Simulation summary

Ta2CrIr (space group P4/mmm) was studied in HSE (remark: without LO-TO splitting), where its highest-frequency Γ mode without LO–TO splitting equals 298 cm^-1. Within MACE-MPA-0 (machine-learned potential), MgInGa4S8 (space group F-43m) (remark: without LO-TO splitting) is found to have a highest-frequency Γ mode without LO–TO splitting of 346 cm^-1. Cs2RbTlF4 (space group P2/m) was studied in vdW-DF2 (remark: without LO-TO splitting), where its highest-frequency Γ mode without LO–TO splitting equals 227 cm^-1. MgZn3Se2Te2 (space group P3m1) (under 8 GPa) was studied in GGA-PBEsol (remark: without LO-TO splitting), where its highest-frequency Γ mode without LO–TO splitting equals 363 cm^-1. Within GFN1-xTB (tight binding), SiGe3 (space group R3m) (ε_biax = -1.5% in the (0001) plane) (remark: without LO-TO splitting) is found to have a highest-frequency Γ mode without LO–TO splitting of 339 cm^-1. Within HSE06+D3, YFI2 (space group P63/mmc) (ε_biax = +1.5% in the (11-20) plane) (remark: without LO-TO splitting) is found to have a highest-frequency Γ mode without LO–TO splitting of 300 cm^-1. zinc hexafluorozirconate (space group R-3) (uniaxially strained by +1.6% along [0001]) was studied in r²SCAN (remark: without LO-TO splitting), where its highest-frequency Γ mode without LO–TO splitting equals 657 cm^-1. Within r²SCAN, zinc selenide (space group Fm-3m) (ε_biax = +3% in the (001) plane) (remark: without LO-TO splitting) is found to have a highest-frequency Γ mode without LO–TO splitting of 121 cm^-1. When unstrained ZnSe (zinc blende, F-43m) is measured, the highest zone-centre phonon is 205 cm⁻¹ (powder, 300 K, Raman scattering).